DFT results

compound & symmetry & system & observed & method & remark & result \\
\hline
orthorhombic Ta2O5 & #59 & - & Ta2O5 (Pmmm): volume = 12.73 Å³/atom (diffraction) & PBE & - & average volume per atom 14.2 Å3/atom \\
tetragonal ordered ZnSe0.5S0.5 & #115 & (001) biaxial strain, ε = +1% & - & Stillinger-Weber (force field) & - & strain energy 1.335 meV/atom; direction-averaged in-plane stress σip (positive for tension) 0.986 GPa \\
trigonal YGaAlN3 & #156 & - & - & LDA & - & conduction-band effective mass 0.20 mₑ \\
cubic MgS & #216 & - & MgS (Fm-3m): volume = 17.61 Å³/atom (diffraction) & PBE & - & average volume per atom 23.1 Å3/atom \\
trigonal ordered Si0.5Ge0.5 & #164 & -4.5% axial strain along [0001] at fixed cross-section & - & PBEsol & - & min. optical phonon freq. at Γ (imag. as negative) 50.26 cm-1 \\
Hf3Si3N8 & P-6 & - & - & PET-OMat-S (machine-learned potential) & - & elastic constant C44 35.94 GPa; Poisson's ratio (Voigt–Reuss–Hill average) 0.372; longitudinal wave velocity of the polycrystalline aggregate 5.741 km s⁻¹; aggregate shear-wave velocity VS 2.590 km s⁻¹; elastic Debye temperature θD 363.6 K \\
rhombohedral CdSnS3 & #155 & - & - & LDA & doubtful: the k-mesh, or the interpolation on it, may be too coarse & density of states N(E) averaged over approximately EF ± 0.2 eV 0.026 states/eV per atom \\
Mg6S4TeSe & P3 & -2.4% biaxial strain in the (0001) plane & - & PBEsol & doubtful & hole eff. mass (directional harmonic avg.) 0.645 mₑ \\